Simulation summary

GGA-PBEsol predicts that Sc₄BiTe₃ (I4/mmm, tetragonal) has a density of 6.44 g/cm³, an energy above competing phases of 50 meV/atom and a states at Fermi level of 0.61 per eV per atom.

r²SCAN+rVV10 predicts that TaRu₂Ge (I4/mmm, tetragonal) has a volume of 15 Å³ per atom.

HSE predicts that HoY3O6 (Ia-3) (remark: 4f levels left out) has a computed least direct gap of 5.62 eV and a computed band gap with spin-orbit coupling of 5.59 eV.

r²SCAN+rVV10 predicts that a (201̄)-oriented Al₄CdP₄Se surface (Cm, monoclinic) (remark: may be polar) has a surface energy of 1.2 J/m².

Experimentally, ZnAs2 (monoclinic, P21/c) has a band gap of 1.05 eV (exciton optical spectroscopy). HSE gives ZnAs₂ (P3̄m1, trigonal) a computed band gap of 0.0 eV.

r²SCAN gives the (001) surface of OsSi15C16 (Cm) (remark: may be polar) a surface energy of 2.5 J/m².

r²SCAN gives InNd₂Te (Cmcm, orthorhombic) (remark: 4f moments left out) a magnetic moment of 0.0 μB per atom.

As measured, NaAsS2 (P21/c) has a volume of 23.00 Å³/atom (diffraction). r²SCAN+rVV10 predicts that NaAsS₂ (R3̄, rhombohedral) has a volume of 24 Å³ per atom.

r²SCAN predicts that a (001)-oriented ordered Ta₀.₅Nb₁.₅Se surface (C2/m, monoclinic) (remark: on (001), next to Nb) has a barrier to splitting gaseous H2 in r2SCAN of 0.27 eV, a barrier to splitting adsorbed H2 in r2SCAN of 0.61 eV, a transition-state energy for splitting H2 in r2SCAN of 0.27 eV and an energy of H2's fragments side by side in r2SCAN of 0.20 eV.

BEEF-vdW, on RPBE's structures predicts that a (100)-oriented AlCr₄ surface (I4/m, tetragonal) (slab: large) has an adsorption energy of H by BEEF-vdW of -0.69 eV, an adsorption energy of N by BEEF-vdW of -1.52 eV and an adsorption energy of H less that of N by BEEF-vdW of 0.83 eV.

RPBE gives a (201)-oriented V₂Ca₃O₈ surface (C2/m, monoclinic) (remark: relaxed again to an a axis 6% longer than its try's) an adsorption energy of H by RPBE of 0.56 eV.

r²SCAN predicts that Zn4OS3 (P-43m) has a bulk modulus of 91 GPa.